Calculated properties

Within GGA-PBE, B3 zinc oxide is found to have a lattice constant a of 4.619 Å, a density of 5.486 g/cm³ and a mean distance to the nearest neighbour of 2.000 Å. When it is measured, a = 4.47 Å (zinc-blende). When ZnO (zincite, P63mc) is measured, the density is 5.6 g/cm³ (synthetic).
Within GW (G₀W₀@PBE), CdHgZnS3 (cadmium mercury zinc sulfide) (space group P3m1) ((0001) in-plane biaxial strain of -2.4%) is found to have a calculated smallest direct gap of 0.994 eV.
Within PET-OMat-S (machine-learned potential), ordered Al0.5Ga0.5As (space group P-4m2) ((001) in-plane biaxial strain of -0.8%) is found to have an energy relative to the unstrained cell of 1.005 meV/atom and a mean in-plane stress, positive in tension of -0.857 GPa.
Within GGA-PBEsol, intermetallic RuFe3Sn4 (space group R3) is found to have a density of states within about 0.2 eV of the Fermi level of 0.960 states/eV per atom, a spin polarisation near the Fermi level of -68.20 % and a largest spin moment on one atom of 1.668 μB.
Within GGA-PBEsol, GeZrO4 (space group P4/mmm) (remark: without LO-TO splitting) is found to have a highest zone-center phonon frequency of 671 cm⁻¹. As measured, GeZrO4 (I41/a) has a highest zone-centre phonon of 802 cm⁻¹ (powder, Raman spectroscopy).
intermetallic BaAl4 (space group I4/mmm) ((001) in-plane biaxial strain of +4.5%) was studied in r²SCAN, where its lattice constant a equals 4.773 Å, its lattice constant c equals 10.97 Å, its density equals 3.261 g/cm³, its mean distance to the nearest neighbour equals 2.906 Å, its shortest distance from Ba to its first shell of neighbours equals 3.631 Å and its longest distance from Ba to its first shell of neighbours equals 3.635 Å. Measurements on unstrained BaAl4 (I4/mmm) find a density of 3.54 g/cm³ (X-ray density). Measurements on unstrained BaAl4 (body-centred tetragonal BaAl4 type, I4/mmm) find a = 4.566, c = 11.278 Å.
YHfC4 (space group Pmmm) (-0.5% biaxial strain in the (001) plane) was studied in GGA-PBEsol, where its density of states within about 0.2 eV of the Fermi level equals 0.208 states/eV per atom, its energy relative to the unstrained cell equals 1.065 meV/atom and its mean in-plane stress, positive in tension equals -3.258 GPa.
Within DFT-LDA, a nanosheet of zirconium disulfide is found to have an electron affinity of 5.54 eV.
Within Stillinger-Weber (force field), ordered HgS0.25Se0.75 (space group P3m1) is found to have a bulk modulus of 55 GPa.
Within PET-OMAD-S (machine-learned potential), WHf2SiO8 (space group Pm) (at 1.5 GPa) is found to have a volume of 10.9 Å³ per atom.
TiMo7 (space group P2/m) was studied in GGA-PBE, where its lattice constant a equals 2.750 Å, its lattice constant b equals 8.918 Å, its lattice constant c equals 5.231 Å, its density equals 9.458 g/cm³, its mean distance to the nearest neighbour equals 2.723 Å and its β of the conventional cell equals 100.0 °.
L12 ZnPt3 was studied in PET-OMAD-S (machine-learned potential), where its lowest optical phonon at the zone centre (negative if imaginary) equals 110.8 cm⁻¹.
Within r²SCAN, MgCu2 (space group I4/mmm) is found to have a lattice constant a of 3.046 Å, a lattice constant c of 8.953 Å, a density of 6.053 g/cm³ and a mean distance to the nearest neighbour of 2.551 Å. Measurements on MgCu2 (Fd-3m) find a density of 5.76 g/cm³ (single crystal, 298 K).
A sheet of W2S3Se (+1% biaxial strain in its plane) was studied in PET-OMAD-S (machine-learned potential), where its energy relative to the unstrained cell equals 3.133 meV/atom and its mean in-plane stress, positive in tension equals 1.693 N/m.
Si2CO6 (space group C2) (-1.2% uniaxial deformation along [010]) was studied in HSE06@PBE, where its calculated band gap equals 8.49 eV.
Within r²SCAN, BaWSb2 (barium tungsten antimonide) (space group I4/mmm) (remark: doubtful: it includes the strain energy of another functional's geometry) is found to have a formation energy of -0.31 eV per atom.
Within LAK, ScInAl2N4 (scandium indium aluminum nitride) (space group P-42m) is found to have a mean electron effective mass of 0.30 electron masses.
intermetallic CuZr (space group Pm-3m) was studied in GGA-PBEsol (remark: doubtful: the average over energy may be far from the value at the Fermi level itself, and can even change the other way), where its density of states within about 0.2 eV of the Fermi level equals 1.365 states/eV per atom.
PdPtSe2S2 (space group P21/c) ((001) in-plane biaxial strain of +0.8%) was studied in GGA-PBE (remark: doubtful: it relaxed to a cell whose proportions differ from the given one's by over 8%), where its calculated smallest direct gap equals 1.016 eV.
Within GGA-PBE, tin carbide (space group P3m1) is found to have a volume of 16.4 Å³ per atom.
Hf3Ta3C4 (hafnium tantalum carbide) (space group P3m1) was studied in MACE-MPA-0 (machine-learned potential), where its lowest optical phonon at the zone centre (negative if imaginary) equals -48.91 cm⁻¹.
Within GW (G₀W₀@PBE), In2AlP2As (space group P3m1) (at 1 GPa) is found to have a calculated smallest direct gap of 1.481 eV.
Within GGA-PBEsol, wurtzite cadmium sulfide (space group P63mc) ((0001) in-plane biaxial strain of +1.2%) (remark: doubtful) is found to have a mean electronic relative permittivity of 6.305 and a long-wavelength refractive index (mean over directions) of 2.511. Measurements on unstrained CdS (P63mc) find an electronic permittivity of 5.32. Measurements on unstrained CdS (wurtzite, P63mc) find a refractive index of 2.529.
intermetallic RhCuAl4 (space group P4/mmm) was studied in GGA-PBE, where its density equals 4.514 g/cm³, its mean distance to the nearest neighbour equals 2.546 Å, its lattice constant a equals 4.292 Å, its lattice constant c equals 5.481 Å and its mean distance from the Rh site to its 10 nearest neighbours equals 2.584 Å.